* Co2MoVP4 in #187: DFT (PBEsol) density of states within about 0.2 eV of the Fermi energy 0.442 states/eV per atom
* AuAg4 in #68: DFT (PBEsol) formation enthalpy 0.2 eV per atom
* indium antimonide (InSb): DFT-LDA (remark: without LO-TO splitting) highest optical phonon frequency at Γ 184 cm-1 [experiment: highest zone-centre phonon = 180 cm⁻¹ (zinc blende, Raman spectroscopy)]
* CuZrWO6 in #102, (110) in-plane biaxial strain of -1%: DFT (PBEsol) lattice constant a 4.762 angstrom, unit-cell parameter c 9.017 angstrom, crystal density 7.060 g cm⁻³, ⟨d_NN⟩ 1.942 angstrom, minimum first-shell coordination distance d_min of O 1.882 angstrom, longest center-to-vertex distance in the O coordination polyhedron 2.116 angstrom
* CaCu5-type YCu5, (0001) in-plane biaxial strain of -1%: r2SCAN meta-GGA volume per atom 14 Å3/atom [experiment: unstrained YCu5 (P6/mmm): volume = 14.81 Å³/atom (diffraction)]
* In3PAs2 in #156: MS2 computed energy gap 0.3 eV [experiment: In3PAs2 (alloy, F-43m): band gap = 0.7 eV (0 K, transmission edge and photoluminescence)]
* Co2V4O13 in #12: PBE+U volume per atom 13 Å3/atom
* Zn5S4Se in #119, (001) in-plane biaxial strain of -2.4%: r2SCAN meta-GGA computed lowest direct band-gap energy E_dir 2.434 eV
* Ga2TeSe in #156, (0001) in-plane biaxial strain of +1.2%: PBE+D3(BJ) energy relative to the unstrained structure 1.925 meV/atom, average of the two in-plane principal stresses (tension taken as positive) 1.016 GPa
* Al4P3Sb in R3m, -2% uniaxial strain along [0001]: DFT (PBE) average transverse strain 0.425 %
* Ti2PBr in #187, (0001) in-plane biaxial strain of +2%: DFT-LDA density of states within about 0.2 eV of the Fermi energy 0.824 states/eV per atom, mean carrier speed at the Fermi energy 1.948 10⁵ m/s
* Mg2CaHgSe4 in #160: SevenNet-l3i5 (machine-learned potential) softest optical mode frequency at q = 0 (negative if unstable) 13.25 cm-1